DFT results

Compound  Symmetry  System  Method  Remark  Result  experiment
Sn₂NbS₆  #148  -  r2SCAN+D3(BJ)  -  density of states within about 0.2 eV of the Fermi energy 0.253 states/eV per atom  -
Ba₂GeSe₄  #11  +1% biaxial strain parallel to (100)  r2SCAN  -  cell volume per atom 32 A^3/atom  unstrained Ba2GeSe4 (P21/m): volume 30.72 Å³/atom (diffraction)
CuC₄N₆  #136  -  HSE06  -  calculated band gap E_g 3.6 eV  -
C6Br8O4  P-1  at 3 GPa  HSE06+D3  -  cell volume per atom 19 A^3/atom  -
Cs4MgCdSn2  C2/m  C2/m order with 33% unlike pairs  PBEsol  -  calculated band gap E_g 0.2 eV  -
SnCoSc₂  #123  -  LDA  -  softest optical mode frequency at q = 0 (negative if unstable) 93.18 cm^-1  -
IrLaBa₂O₆  #12  -0.5% biaxial strain parallel to (001)  r2SCAN  -  cell volume per atom 16 A^3/atom  -
Ti2Cr  I4/mmm  +1.5% biaxial strain in the (001) plane  LDA  -  cell volume per atom 14 A^3/atom  -
LaKI₄  #123  -  LDA+SOC  without LO-TO splitting  highest optical phonon frequency at Γ 131 cm^-1  -
MnCuO₂  #2  +0.5% uniaxial strain parallel to [100]  r2SCAN  -  distance from Cu to its farthest first-shell neighbor 1.831 angstrom; mean lateral strain ε_lat -0.130 %  -
PbHg4S3Se2  I4mm  -  r2SCAN  -  ρ 8.924 g/cc; ⟨d_NN⟩ 2.682 angstrom; lattice parameter a 4.114 angstrom; lattice constant c 27.79 angstrom; mean distance between the mercury site and the 6 closest atoms 2.852 angstrom  -
HfSc₂SrO₆  #123  -  PBEsol  -  calculated minimum direct band gap 1.681 eV  -